According to PBEsol, Hf$_2$TiC$_3$ (P-3m1) has a volume of 11.5 Å³/atom. At the r²SCAN level, CdZn2Sb2 (P-3m1) shows a volume of 24.1 Å³/atom. At the PBE level, hexagonal close-packed Mg shows a volume of 22.9 Å³/atom. Experiment gives Mg (P63/mmc) a volume of 23.79 Å³/atom (diffraction). According to PET-OMAD-S (machine-learned potential), Ga$_2$PSb (I-42d) has a volume of 23.8 Å³/atom. According to PBE, rock-salt CaS (Fm-3m) (ε_[001] = +1.2%, uniaxial) has a volume of 23.5 Å³/atom. Experimentally, unstrained CaS (Fm-3m) has a volume of 23.03 Å³/atom (diffraction). At the PBEsol level, Ge5Si (P3m1) (+2.25% biaxial strain in the (11-20) plane) shows a volume of 23.2 Å³/atom. At the PBE level, rock-salt SrO (Fm-3m) shows a volume of 17.5 Å³/atom. Experimentally, it has a volume of 17.18 Å³/atom (diffraction). At the PBE+D3 level, AgGaTe$_2$ (I-42d) shows a volume of 31.1 Å³/atom. As measured, AgGaTe2 (I-42d) has a volume of 29.51 Å³/atom (diffraction). According to PBEsol, rock-salt CdS has a volume of 19.7 Å³/atom. As measured, CdS (F-43m) has a volume of 24.81 Å³/atom (diffraction). At the PET-OMat-S (machine-learned potential) level, NbHfCN (P4/mmm) shows a volume of 11.6 Å³/atom. At the PBE level, A15 Nb$_3$Sn (Pm-3n) shows a volume of 18.8 Å³/atom. As measured, it has a volume of 18.64 Å³/atom (diffraction). At the PET-MAD-S 1.6 (machine-learned potential) level, Pb$_2$ZnSe$_2$Te (I4/mmm) shows a volume of 27.7 Å³/atom.